Simulation summary

MgCd4S2Se3 [R3m], -4.5% uniaxial strain along [0001], other dimensions held | r²SCAN (remark: without LO-TO splitting) | highest optical phonon frequency at Γ: 332 cm⁻¹
ZnCdHg2SeTe3 [Pmm2] | GGA-PBEsol (remark: without LO-TO splitting) | highest optical phonon frequency at Γ: 178 cm⁻¹
KNaAg2C4N4 [P2/m] | PBE0 (remark: without LO-TO splitting) | highest optical phonon frequency at Γ: 2263 cm⁻¹
Mg3CdO4 [Cmmm], 15 GPa | GGA-PBEsol (remark: without LO-TO splitting) | highest optical phonon frequency at Γ: 634 cm⁻¹
RbLaO2 [P63/mmc], on the lattice of KLaO2 | r2SCAN+D4 (remark: without LO-TO splitting) | highest optical phonon frequency at Γ: 455 cm⁻¹
ZrSn2S3Se3 [P3m1], +1% biaxial (0001) strain at constant perpendicular cell length | r2SCAN+D3(BJ) (remark: without LO-TO splitting) | highest optical phonon frequency at Γ: 324 cm⁻¹
Ti2S3Te [P3m1] | HSE06+D3(BJ) (remark: without LO-TO splitting) | highest optical phonon frequency at Γ: 419 cm⁻¹
SrLaNO [R3m] | r²SCAN (remark: without LO-TO splitting) | highest optical phonon frequency at Γ: 470 cm⁻¹
In4Sb3Bi [P-43m], under biaxial strain of +3% in the (001) plane | MACE-MPA-0 (machine-learned potential) (remark: without LO-TO splitting) | highest optical phonon frequency at Γ: 164 cm⁻¹
Ba2AlBiO6 [Fm-3m] | SevenNet-0 (machine-learned potential) (remark: without LO-TO splitting) | highest optical phonon frequency at Γ: 565 cm⁻¹
Sn2PtS4Se2 [P3m1] | PET-OMat-S+D3(BJ) (machine-learned potential) (remark: without LO-TO splitting) | highest optical phonon frequency at Γ: 337 cm⁻¹
Hg5S3SeTe [R3m] | GGA-PBEsol (remark: without LO-TO splitting) | highest optical phonon frequency at Γ: 268 cm⁻¹
WCu2 [P6/mmm], with the lattice vectors of TiCu2 | r²SCAN (remark: without LO-TO splitting) | highest optical phonon frequency at Γ: 256 cm⁻¹
LiYSn2 [I4/mmm] | PET-OMat-S (machine-learned potential) (remark: without LO-TO splitting) | highest optical phonon frequency at Γ: 274 cm⁻¹
delafossite YCuO2 [R-3m], uniaxially strained by +1% along [11-20] | r2SCAN+D3(BJ) (remark: without LO-TO splitting) | highest optical phonon frequency at Γ: 686 cm⁻¹
Al4BAs5 [R3m] | SevenNet-0 (machine-learned potential) (remark: without LO-TO splitting) | highest optical phonon frequency at Γ: 521 cm⁻¹
Cu2ZnSiSe2Te2 [Fmm2], uniaxially strained by -2% along [001] | GGA-PBEsol (remark: without LO-TO splitting) | highest optical phonon frequency at Γ: 366 cm⁻¹
LiYRhAs [F-43m], with the lattice vectors of LiYRhSb | GGA-PBEsol (remark: without LO-TO splitting) | highest optical phonon frequency at Γ: 302 cm⁻¹
YRhF6 [R-3] | r²SCAN (remark: without LO-TO splitting) | highest optical phonon frequency at Γ: 608 cm⁻¹
LiN3 (lithium azide) [R-3m] | GGA-PBEsol (remark: without LO-TO splitting) | highest optical phonon frequency at Γ: 2277 cm⁻¹; vs observed: LiN3 (C2/m): highest zone-centre phonon = 2092 cm⁻¹ (infrared-active asymmetric azide stretch)
Ga2Al3As2Sb3 [R3m], at 1.5 GPa | HSE12s (remark: without LO-TO splitting) | highest optical phonon frequency at Γ: 358 cm⁻¹
Cu3Sn [I4/mmm] | GGA-PBEsol (remark: without LO-TO splitting) | highest optical phonon frequency at Γ: 208 cm⁻¹
CsWBr6 (cesium hexabromotungstate(V)) [R-3m], under biaxial strain of +3% in the (0001) plane | r²SCAN (remark: without LO-TO splitting) | highest optical phonon frequency at Γ: 228 cm⁻¹
LN-type zinc tin trioxide, +3% biaxial (11-20) strain at constant perpendicular cell length | r²SCAN (remark: without LO-TO splitting) | highest optical phonon frequency at Γ: 642 cm⁻¹
InGa3N3As [P3m1] | r²SCAN (remark: without LO-TO splitting) | highest optical phonon frequency at Γ: 632 cm⁻¹
InRhPdZn [F-43m] | PET-OMAD-S (machine-learned potential) (remark: without LO-TO splitting) | highest optical phonon frequency at Γ: 193 cm⁻¹
rhombohedral KNbO3 [R3m], +4.5% shear strain between [11-20] and [1-100] | r²SCAN (remark: without LO-TO splitting) | highest optical phonon frequency at Γ: 598 cm⁻¹; vs observed: unstrained KNbO3 (R3m): highest zone-centre phonon = 600 cm⁻¹ (A1(TO) frequency)
BaSrSn2N4 [I-4], uniaxially strained by -1% along [110] | GGA-PBEsol (remark: without LO-TO splitting) | highest optical phonon frequency at Γ: 655 cm⁻¹
Nb6RhNi [Pm-3] | MACE-MPA-0 (machine-learned potential) (remark: without LO-TO splitting) | highest optical phonon frequency at Γ: 224 cm⁻¹
H2HgF4 [C2/m], at 1.5 GPa | optB88-vdW (remark: without LO-TO splitting) | highest optical phonon frequency at Γ: 1909 cm⁻¹
RuIn3 [P42/mnm] | r²SCAN (remark: without LO-TO splitting) | highest optical phonon frequency at Γ: 246 cm⁻¹
BeZn2CdS4 [P-42m] | r²SCAN (remark: without LO-TO splitting) | highest optical phonon frequency at Γ: 471 cm⁻¹